{"formula": "zinc-blende GaSb", "sg": "F-43m", "xc": "DFT (PBE)", "cell volume per atom [A^3/atom]": 30.0}
{"formula": "tetragonal AlGaN₂", "sg": "P4̄m2, No. 115", "xc": "PET-MAD-S 1.6 (machine-learned potential)", "cell volume per atom [A^3/atom]": 10.9}
{"formula": "cubic lithium sulfide", "xc": "SCAN", "cell volume per atom [A^3/atom]": 15.4, "expt.": "volume 15.62 Å³/atom (diffraction)"}
{"formula": "rock-salt BaSe", "sg": "Fm-3m", "xc": "DFT (PBEsol)", "cell volume per atom [A^3/atom]": 35.2, "expt.": "volume 35.94 Å³/atom (diffraction)"}
{"formula": "rock-salt strontium sulfide", "sg": "Fm3̄m, No. 225", "xc": "PET-MAD-S 1.6 (machine-learned potential)", "cell volume per atom [A^3/atom]": 27.7, "expt.": "volume 27.27 Å³/atom (diffraction)"}
{"formula": "rock-salt cesium fluoride", "sg": "Fm3̄m, No. 225", "xc": "DFT (PBE)", "cell volume per atom [A^3/atom]": 28.5, "expt.": "volume 27.11 Å³/atom (diffraction)"}
{"formula": "Ni3Si", "sg": "Pm-3m", "case": "-0.8% uniaxial strain along [111]", "xc": "DFT (PBEsol)", "cell volume per atom [A^3/atom]": 10.3}
{"formula": "cubic bismuth", "sg": "Im3̄m, No. 229", "xc": "DFT (PBEsol)", "cell volume per atom [A^3/atom]": 30.2, "expt.": "Bi (R-3m): volume 35.07 Å³/atom (78 K, diffraction)"}
{"formula": "HfRhCoAl", "sg": "P4mm", "xc": "MACE-MPA-0 (machine-learned potential)", "cell volume per atom [A^3/atom]": 14.6}
{"formula": "rock-salt lead selenide", "xc": "PET-OMAD-S (machine-learned potential)", "cell volume per atom [A^3/atom]": 28.4, "expt.": "volume 28.45 Å³/atom (120 K, diffraction)"}
{"formula": "monoclinic TaTiMo₂", "sg": "P2/m, No. 10", "xc": "DFT (PBEsol)", "cell volume per atom [A^3/atom]": 15.9}
{"formula": "orthorhombic LaNi", "sg": "Cmcm, No. 63", "xc": "DFT (PBEsol)", "cell volume per atom [A^3/atom]": 21.7}